First-principles data

Experiment gives Hf2InC (P63/mmc) a resistivity of 19 μΩ cm (300 K) and a resistivity of 20 μΩ cm (polycrystal, 295 K).
Q: What does r2SCAN give for Hf2InC MAX phase (space group P63/mmc)?
A: The resistivity from phonons at 300 K (in the basal plane) is 9.087 μΩ cm, the resistivity from phonons at 300 K (along c) is 44.97 μΩ cm, the electron-phonon coupling constant λ is 0.173 and the electrons' mean free path at 300 K is 16.43 nm.

Task: estimate the PBEsol result for Cu2In (space group I4/mmm).
Answer: density of states within about 0.2 eV of the Fermi level 0.231 states/eV per atom, mean Fermi velocity 11.79 10⁵ m/s, Drude plasma energy (mean over directions) 8.114 eV, Drude plasma energy (in the basal plane) 8.679 eV, Drude plasma energy (along c) 6.846 eV and resistivity times mean free path, ρλ (mean over directions) 9.664 10⁻¹⁶ Ω m²

Task: estimate the PBEsol result for TaW3Ru2 (space group Cmmm).
Answer: volume 15.3 Å³/atom

Q: What does PBEsol give for ScNiMg (space group P-62m) (remark: without LO-TO splitting)?
A: The highest zone-center phonon frequency is 331 cm-1.

Q: What does PBEsol give for TaV2C (space group P63/mmc)?
A: The formation energy is -0.31 eV/atom.

Task: estimate the r2SCAN result for Nb3C2 (space group P4/mbm) (using the Nb3B2 cell parameters).
Answer: density of states within about 0.2 eV of the Fermi level 0.476 states/eV per atom

Task: estimate the r²SCAN+rVV10 result for Hf2TiMnAl3 (space group P6mm) (remark: doubtful).
Answer: volume 17.1 Å³/atom

Task: estimate the r2SCAN result for Mo3PdSe8 (space group R-3).
Answer: volume 20.2 Å³/atom